First-principles data

TaSiC2 (#186) by PBEsol (remark: without LO-TO splitting) -> highest Γ-point phonon frequency 711 1/cm
rock salt tantalum(IV) carbide (#225) by WC (remark: without LO-TO splitting) -> highest Γ-point phonon frequency 555 1/cm
TaGe (#194) by LDA (remark: without LO-TO splitting) -> highest Γ-point phonon frequency 309 1/cm
NiGaZn2 (P4/mmm) by PET-OMat-S (machine-learned potential) (remark: without LO-TO splitting) -> highest Γ-point phonon frequency 218 1/cm
CuAu-I ordered InGaAs2 (P-4m2) by PBE+D3(BJ) (remark: without LO-TO splitting) -> highest Γ-point phonon frequency 239 1/cm
Cu4In3AlO8 (#10) by MACE-MPA-0 (machine-learned potential) (remark: without LO-TO splitting) -> highest Γ-point phonon frequency 675 1/cm
RuV3O8 (Pmmm) by PET-OMat-S (machine-learned potential) (remark: doubtful: it relaxed to a cell whose proportions differ from the given one's by over 8%; without LO-TO splitting) -> highest Γ-point phonon frequency 780 1/cm
CuMg (#221), shear strain of +0.75% between the [001] and [110] directions by r2SCAN (remark: without LO-TO splitting) -> highest Γ-point phonon frequency 245 1/cm
fluorite-type cobalt disilicide (#225), -3% strain applied along the [111] axis by r2SCAN (remark: without LO-TO splitting) -> highest Γ-point phonon frequency 371 1/cm
GaAlNP (P3m1), +2% biaxial strain in the (0001) plane, other dimensions held by PBEsol (remark: without LO-TO splitting) -> highest Γ-point phonon frequency 530 1/cm
Cd2SeTe (#156), under an applied pressure of 2 GPa by LDA (remark: without LO-TO splitting) -> highest Γ-point phonon frequency 195 1/cm
V2TaNbO8 (C2/m) by PET-OMat-S (machine-learned potential) (remark: without LO-TO splitting) -> highest Γ-point phonon frequency 759 1/cm
NaSb (#123), +1% (001) biaxial strain by PBEsol (remark: without LO-TO splitting) -> highest Γ-point phonon frequency 179 1/cm
CaHfB4C4 (#83) by MACE-MPA-0 (machine-learned potential) (remark: without LO-TO splitting) -> highest Γ-point phonon frequency 1347 1/cm
Na6S2HCl (#5) by PET-OMat-S (machine-learned potential) (remark: without LO-TO splitting) -> highest Γ-point phonon frequency 844 1/cm
ZrVN2 (#187) by PBE (remark: without LO-TO splitting) -> highest Γ-point phonon frequency 648 1/cm
2H-tungsten(IV) sulfide (#194), -2.25% strain applied along the [11-20] axis by LDA (remark: without LO-TO splitting) -> highest Γ-point phonon frequency 445 1/cm; vs experiment: WS2 (P63/mmc): highest zone-centre phonon = 438 cm⁻¹ (at 300 K, by infrared reflectance, on a pressed pellet)
TiWAl10 (P312) by EAM (force field) (remark: without LO-TO splitting) -> highest Γ-point phonon frequency 285 1/cm
HgZnSe2 (P3m1), +2% uniaxial strain along [0001] by Stillinger-Weber (force field) (remark: without LO-TO splitting) -> highest Γ-point phonon frequency 313 1/cm
Zn2STe (P3m1), -0.75% biaxial strain in the (11-20) plane by PBEsol (remark: without LO-TO splitting) -> highest Γ-point phonon frequency 303 1/cm
GaB4As5 (Cm) by PET-OMAD-S (machine-learned potential) (remark: without LO-TO splitting) -> highest Γ-point phonon frequency 666 1/cm
CaZnO2 (#115) by PBE (remark: without LO-TO splitting) -> highest Γ-point phonon frequency 515 1/cm
LaB6 (Pm-3m), on the lattice of SrB6 by PBEsol (remark: without LO-TO splitting) -> highest Γ-point phonon frequency 1232 1/cm; vs experiment: unstrained LaB6 (Pm-3m): highest zone-centre phonon = 1242 cm⁻¹ (A1g mode, Raman)
lanthanum dihydride (#225), same cell size and shape as LuH2 by PBEsol (remark: without LO-TO splitting) -> highest Γ-point phonon frequency 1382 1/cm
delafossite CuRhO2 (#166), (0001)-plane biaxial strain: +3%, cell clamped out of plane by SevenNet-0 (machine-learned potential) (remark: without LO-TO splitting) -> highest Γ-point phonon frequency 539 1/cm
half-Heusler YNiBi (F-43m), -1.5% biaxial strain in the (001) plane by r2SCAN+rVV10 (remark: without LO-TO splitting) -> highest Γ-point phonon frequency 196 1/cm
half-Heusler YPdBi (F-43m) by PBE (remark: without LO-TO splitting) -> highest Γ-point phonon frequency 152 1/cm
InAl2P3 (#156), under an applied pressure of 4 GPa by PBE (remark: without LO-TO splitting) -> highest Γ-point phonon frequency 454 1/cm
smithsonite (zinc(II) carbonate) by LDA (remark: without LO-TO splitting) -> highest Γ-point phonon frequency 1433 1/cm; vs experiment: highest zone-centre phonon = 1408 cm⁻¹ (powder, Raman)
SnGeSiO6 (#3) by rigid-ion Morse (force field) (remark: without LO-TO splitting) -> highest Γ-point phonon frequency 1050 1/cm
Hf2VN3 (#164) by MACE-MPA-0 (machine-learned potential) (remark: without LO-TO splitting) -> highest Γ-point phonon frequency 506 1/cm
PbZn3S4 (#156) by LDA (remark: without LO-TO splitting) -> highest Γ-point phonon frequency 345 1/cm